According to HSE06, scheelite-type yttrium orthovanadate has a theoretical band gap of 4.40 eV. In experiments on YVO4 (I41/amd), the band gap is 3.7 eV (phosphor host, Eu activated).
At the HSE06 level, copper tungsten selenide [I$\bar{4}$2m] shows a theoretical band gap of 2.03 eV.
According to HSE06, Nb3 O6 Y1 [P6$_3$22] has a theoretical band gap of 2.22 eV.
At the HSE06 level, Ba1 Bi2 O6 [P$\bar{3}$1m] shows a theoretical band gap of 2.84 eV. Experimentally, Ba1 Bi2 O6 (P-31m) has an optical gap of 2.6 eV (diffuse reflectance).
According to DD-RSH-CAM with spin-orbit coupling, KNaCuAsS4 [I-4] has a theoretical band gap of 3.46 eV.
At the HSE06 level, Th3Sb4 [I-43d] shows a theoretical band gap of 0.24 eV.
According to an optimally tuned hybrid with spin-orbit coupling, Cu3TaTe4 [P-43m] has a theoretical band gap of 1.82 eV.
According to HSE06, MgTe [Fm-3m] has a theoretical band gap of 1.08 eV. Measurements on MgTe (phase not stated) find a band gap of 3.5 eV (approximate).
According to HSE06, Ga2 Ge2 S1 Se1 [R3m] has a theoretical band gap of 0.94 eV.
According to G0W0 with spin-orbit coupling, Ca3 Ge2 Mg1 O14 Te2 [C2/m] has a theoretical band gap of 4.67 eV.
At the HSE06 level, Ga1 O2 Tl1 [C2] shows a theoretical band gap of 3.10 eV.
According to HSE06, Ag2 Hg1 Si1 Te4 [I$\bar{4}$] has a theoretical band gap of 1.12 eV.
According to HSE06, Bi2 Ni1 O6 [Pbcn] has a theoretical band gap of 0.30 eV.
According to HSE06, Li2LaGaSe4 [I-42m] has a theoretical band gap of 2.46 eV.
According to HSE06, Ba2ZnS2F2 [P-4m2] has a theoretical band gap of 3.32 eV.
According to GW (G₀W₀@r2SCAN), Al1 As3 Cd1 Si1 [C222$_1$] (start: r²SCAN) has a theoretical band gap of 2.13 eV.
At the rev-vdW-DF2 level, Na6PdGe2S8 [P-1] shows a theoretical band gap of 1.74 eV.
At the DD-r2SCANH with spin-orbit coupling level, Ga1 In3 S4 [Pm] shows a theoretical band gap of 2.34 eV.
According to HSE06, Na16Al8Ta5Nb3O40 [P1] has a theoretical band gap of 3.85 eV.
At the r²SCAN level, Al11 K1 O17 [P6$_3$/mmc] shows a theoretical band gap of 5.69 eV.
According to r2SCAN+rVV10, Sb2 Te3 Zn4 [P222$_1$] has a theoretical band gap of 1.26 eV.
According to HSE06, K1 Pd2 Se3 [P$\bar{3}$m1] has a theoretical band gap of 1.21 eV.
At the HSE06 level, Cd1 La2 O9 Ti2 Zn1 [P2$_1$/c] shows a theoretical band gap of 4.36 eV.
At the HSE06 level, BaSnGeSbAs [R3m] shows a theoretical band gap of 0.20 eV.
At the r2SCAN+D4 level, hydrogen bromide [Pnma] shows a theoretical band gap of 5.27 eV.
At the vdW-DF-cx level, Ga1 Se2 [Pnnm] shows a theoretical band gap of 0.00 eV.
At the DD-r2SCANH with spin-orbit coupling level, Cs1 Hf1 O3 Rb1 [C2/c] shows a theoretical band gap of 6.55 eV.
According to HSE06, Ga1 Ge1 N3 Zn1 [C222$_1$] has a theoretical band gap of 2.89 eV. Experiment gives Ga1 Ge1 N3 Zn1 (alloy, P63mc) a band gap of 3.03 eV (diffuse reflectance).
According to TASK, Al2 O5 Si1 [Cmcm] has a theoretical band gap of 8.26 eV. Measurements on Al2 O5 Si1 (Pnma) find a band gap of 9.1 eV (single crystal, XPS valence edge plus core-level electron energy loss onset).
According to r2SCAN+rVV10, Ca2Y3Se4I2 [P-3m1] has a theoretical band gap of 0.00 eV.
According to r2SCANh, Nb3 O6 Sc1 [R$\bar{3}$c] has a theoretical band gap of 1.91 eV.
At the HSE06 level, Re2 Si1 W1 [Fm$\bar{3}$m] shows a theoretical band gap of 0.00 eV.